| Compound | Space group | experiment | Method | Average volume per atom [A^3/atom] |
|---|---|---|---|---|
| HfNbTaTiC4 | P-1 | - | DFT-r2SCAN | 11.2 |
| GaAg2BO4 | I-4 | - | DFT-r2SCAN | 11.2 |
| Cd3HgO4 | Pmn21 | - | r2SCAN+D3(BJ)-ATM | 16.4 |
| Cu3SbS4 | Fmm2 | Cu3SbS4 (I-42m): volume = 19.49 Å³/atom (diffraction) | DFT-r2SCAN | 19.4 |
| BaY2Se3 | C2/m | - | DFT-r2SCAN | 27.2 |
| K2SCl6 | C2/m | - | mBEEF | 26.6 |
| ordered Sc2SiTe0.5Se0.5 | P2/m | - | PET-OMat-S (machine-learned potential) | 22.0 |
| Zr6N6TeS2 | P-31m | - | DFT-HSE06 | 15.2 |
| ordered In0.6Al0.4P | C2/m | - | PET-MAD-S 1.6 (machine-learned potential) | 18.8 |
| K2HOBr | P21/m | - | MACE-MPA-0 (machine-learned potential) | 24.1 |
| LaY4As5 | C2/m | - | DFT-r2SCAN | 25.7 |
| Cd2Rb2SSe2 | C2/m | - | PET-OMAD-S+D3(BJ) (machine-learned potential) | 28.7 |
| Ru2Cu3Al5 | C2/m | - | DFT-HSE06 | 14.0 |
| InAu5 | R32 | - | SevenNet-l3i5 (machine-learned potential) | 18.8 |
| ordered Cd0.5Hg0.5S0.25Te0.75 | R3m | - | PET-MAD-S 1.6 (machine-learned potential) | 32.9 |
| SnZrHf2O8 | P-42m | - | DFT-r2SCAN | 11.0 |
| TiSc2B6 | P6/mmm | - | MACE-MPA-0 (machine-learned potential) | 9.6 |
| FeZnNa2F6 | Amm2 | - | SevenNet-0 (machine-learned potential) | 12.2 |
| YHSe2 | P21/m | - | r2SCAN+D3(BJ) | 24.0 |
| Pb2SrSe3 | Immm | - | DFT-r2SCAN | 30.1 |
| Mo3Ti | P21/m | - | DFT-r2SCAN | 15.7 |
| Al3Zn4 | P63/m | - | DFT-r2SCAN | 15.3 |
| ordered Sr1.5Ca0.5Zn | P4/mmm | - | DFT-r2SCAN | 35.7 |
| NiCoFe2 | Pmmm | - | EAM (force field) | 11.4 |